DFT results

formula & space group & system & functional & remark & calculated energy gap [eV] & lab value \\
\hline
tetragonal ordered Mg0.4Cd0.2Zn0.4Se & #119 & fixed Mg2CdZn2S5 cell & DFT-PBEsol & - & 1.99 & - \\
tetragonal W3In & #123 & - & DFT-HSE06 & - & 0.00 & - \\
monoclinic TiSnS4 & #10 & - & SOGGA & - & 0.00 & - \\
orthorhombic Fe3MnPtNi7 & #47 & - & HSE12s & doubtful: the cell isn't fully relaxed & 0.00 & - \\
trigonal Pb2BO3Br & #150 & - & DD-r²SCANH & - & 5.04 & band gap = 3.33 eV (UV absorption edge) \\
BaGe3O4 & P-62c & +1.6% biaxial strain in the (10-10) plane & SCAN & - & 2.55 & - \\
tetragonal Mg2AgAlTe4 & #121 & -1% (100) biaxial strain & DFT-HSE06 & - & 2.64 & - \\
TaV2Rh3Ni6 & C2/m & +4.5% biaxial strain in the (100) plane & DFT (LDA) & - & 0.00 & - \\